Computed values

## NiCs2Cl5 (P4/mmm), transition: Néel
PBE force theorem, mean field results
T_N (MFA, magnetic force theorem): 257 K

## Be3P2 (I41/acd)
diffusion Monte Carlo on cohesion (with LDA's fixed nodes, against r2SCAN) results
change in cohesive energy on going from DFT to diffusion QMC: -0.32 eV atom⁻¹

## Hg3YLu2 (P-3m1)
r2SCAN results
bulk modulus B: 78 GPa

## Bi2Au3K2Cs (R-3m)
r2SCAN+rVV10 results
shear modulus G: 11.7 GPa
modulus of elasticity: 30 GPa

## PbPt7PdRe (I4/mmm)
r2SCAN results
volume: 15.8 Å^3/atom

## quadruple perovskite CdBi2Cs4Cl12
HSE06 results
calculated E_gap: 3.86 eV
experiment: optical gap = 3.2 eV (powder, diffuse reflectance)

## Ni2Ag3F7 (Amm2)
r2SCAN+U results
calculated E_gap: 1.64 eV

## Gd2Cs6I5Cl7 (P1)
PBE results
volume: 52.1 Å^3/atom

## fluorite-type UN2, no spin
r2SCAN+U results
calculated E_gap: 0.88 eV

## Cs2Si2S5 (P21/m)
HSEsol results
calculated E_gap: 4.44 eV

## (C4H4N2)(I2) (P-1)
r2SCAN+D4 results
formation energy: 0.09 eV atom⁻¹

## CuCoSe2O6 (P21/c)
r2SCAN+U results
mass per unit volume: 5.44 g/cm^3